{"formula": "2H-tin disulfide", "sg": "P-3m1, trigonal", "case": "-1.6% biaxial strain in the (10-10) plane", "lab value": "unstrained SnS2 (P-3m1): highest zone-centre phonon 339 cm⁻¹ (single crystal, room-temperature far-infrared reflectivity)", "xc": "rVV10", "remark": "without LO-TO splitting", "highest phonon wavenumber at q = 0 (without LO–TO splitting) [1/cm]": 316}
{"formula": "Al3CuTi2", "sg": "P3m1, trigonal", "xc": "PBEsol", "cell volume per atom [Å³/atom]": 15.5}
{"formula": "Al2GaN3", "sg": "P63mc, hexagonal", "case": "at 4 GPa", "xc": "r²SCAN", "remark": "without LO-TO splitting", "highest phonon wavenumber at q = 0 (without LO–TO splitting) [1/cm]": 884}
{"formula": "CdMg2PbSSe2Te", "sg": "P1, triclinic", "xc": "HSE06", "remark": "doubtful: it includes the strain energy of another functional's geometry", "excess enthalpy over a mechanical mixture of Cm PbCd3TeSSe2 and Cm PbMg3TeSSe2 [meV/atom]": 0.805}
{"formula": "Mg2Cd2HgS5", "sg": "Imm2", "xc": "MACE-MPA-0 (machine-learned potential)", "K0 [GPa]": 52}
{"formula": "InO3Sc", "sg": "R-3, rhombohedral", "xc": "HSE06", "computed Eg (direct) [eV]": 5.087}
{"formula": "A15 tungsten", "case": "+1% uniaxial strain along [110], other dimensions held", "lab value": "unstrained W (β, Pm-3n): band gap 0 eV (a metal, no gap)", "xc": "LDA", "computed energy gap [eV]": 0.00}
{"formula": "Mo2Ta2V", "sg": "R-3m, rhombohedral", "xc": "PET-MAD-S 1.6 (machine-learned potential)", "remark": "without LO-TO splitting", "highest phonon wavenumber at q = 0 (without LO–TO splitting) [1/cm]": 215}
{"formula": "AcCsSeTe", "sg": "R3m, rhombohedral", "xc": "HSE06", "computed Eg (direct) [eV]": 3.038}
{"formula": "epsilon-titanium monoxide", "xc": "PBEsol+DMFT", "maximum dynamically screened moment of a d shell in the paramagnetic state [Bohr magnetons]": 0.048, "largest instantaneous d-shell moment m_inst [Bohr magnetons]": 1.476, "m*/m_band": 1.218}
{"formula": "NaSe2Y", "sg": "R-3m, rhombohedral", "xc": "PET-MAD-S 1.6 (machine-learned potential)", "lattice thermal conductivity (κxx + κyy + κzz)/3 at 300 K [W/m·K]": 4.844, "lattice contribution to the thermal conductivity normal to the c axis at 300 K [W/m·K]": 6.272, "c-axis lattice thermal conductivity at 300 K [W/m·K]": 1.987, "lattice thermal conductivity (κxx + κyy + κzz)/3 at 300 K with one isotope per element [W/m·K]": 4.950}
{"formula": "CdPb6Se7", "sg": "I4/mmm, tetragonal", "xc": "PBEsol", "directional harmonic mean hole mass ⟨1/mh*⟩⁻¹ [mₑ]": 0.153, "modulus of rigidity (Hill average) [GPa]": 27.87, "isotropic Young's modulus in the Voigt–Reuss–Hill (VRH) scheme [GPa]": 71.13, "elastic tensor component C11 [GPa]": 89.03, "elastic tensor component C12 [GPa]": 53.96}
{"formula": "AlNiSb", "sg": "F-43m, cubic", "xc": "SCAN", "cell volume per atom [Å³/atom]": 17.0}
{"formula": "CaOs2As2", "sg": "I4/mmm", "xc": "r²SCAN", "phonon-limited basal-plane resistivity at 300 K [μΩ·cm]": 49.99, "phonon contribution to the c-axis resistivity at 300 K [μΩ·cm]": 28.97, "EPC constant λ": 0.419, "electronic mean free path ℓ at 300 K [nm]": 5.947}
{"formula": "Hf2Ni", "sg": "I4/mcm, tetragonal", "lab value": "volume 17.95 Å³/atom (diffraction)", "xc": "PET-OMat-S (machine-learned potential)", "cell volume per atom [Å³/atom]": 17.8}
{"formula": "Au5Pt", "sg": "Cmmm, orthorhombic", "case": "-2.4% biaxial strain in the (100) plane", "xc": "HSE06", "computed energy gap [eV]": 0.00}
{"formula": "KRhS2", "sg": "R-3m", "xc": "PBEsol", "lowest q = 0 optical phonon frequency ν_opt (minus sign if imaginary) [1/cm]": -91.05}
{"formula": "Hg2S3SeZn2", "sg": "P1, triclinic", "xc": "r2SCAN+rVV10", "formation energy [eV/atom]": -0.52}
{"formula": "Al3CuP2Se2", "sg": "P-4m2, tetragonal", "xc": "PET-OMat-S+D3(BJ) (machine-learned potential)", "modulus of rigidity (Hill average) [GPa]": 36.90, "isotropic Young's modulus in the Voigt–Reuss–Hill (VRH) scheme [GPa]": 95.94, "elastic tensor component C11 [GPa]": 140.7, "elastic tensor component C12 [GPa]": 37.25, "elastic tensor component C13 [GPa]": 63.02, "elastic tensor component C33 [GPa]": 111.5}
{"formula": "Al2Au2SeTe3", "sg": "P3m1, trigonal", "xc": "rVV10", "cell volume per atom [Å³/atom]": 28.3}
{"formula": "Au4V", "sg": "C2/m, monoclinic", "xc": "PBEsol+DMFT", "maximum dynamically screened moment of a d shell in the paramagnetic state [Bohr magnetons]": 2.621, "largest instantaneous d-shell moment m_inst [Bohr magnetons]": 2.998}
{"formula": "Al3Ba2Cu6Sr", "sg": "C2/m, monoclinic", "xc": "HISS+SOC", "cell volume per atom [Å³/atom]": 22.9}
{"formula": "indium vanadate (InVO4)", "sg": "I41/a, tetragonal", "case": "on the lattice of ScVO4", "xc": "r²SCAN", "lowest q = 0 optical phonon frequency ν_opt (minus sign if imaginary) [1/cm]": 142.8, "average ε∞": 5.358, "polarization-averaged long-wavelength refractive index": 2.315, "double refraction (ne − no)": -0.125}
{"formula": "BrCaCl5MgTl2", "sg": "P1, triclinic", "case": "at 2 GPa", "xc": "r²SCAN", "lowest q = 0 optical phonon frequency ν_opt (minus sign if imaginary) [1/cm]": 30.84, "average ε∞": 3.591, "polarization-averaged long-wavelength refractive index": 1.895}